Crystal & Symmetry & Method & Bulk modulus B [GPa] & experiment \\
\hline
trigonal ordered ZnS0.75Te0.25 & P3m1 & PET-MAD-S 1.6 (machine-learned potential) & 66 & - \\
GaAl & R-3m & DFT-PBE & 61 & - \\
FeSi-type osmium monosilicide & P213 & PET-OMat-S (machine-learned potential) & 206 & - \\
alpha-germanium monotelluride & - & DFT (LDA) & 47 & bulk modulus = 38.7 GPa (rhombohedral, ceramic, 300 K, derived from ultrasonic sound velocities) \\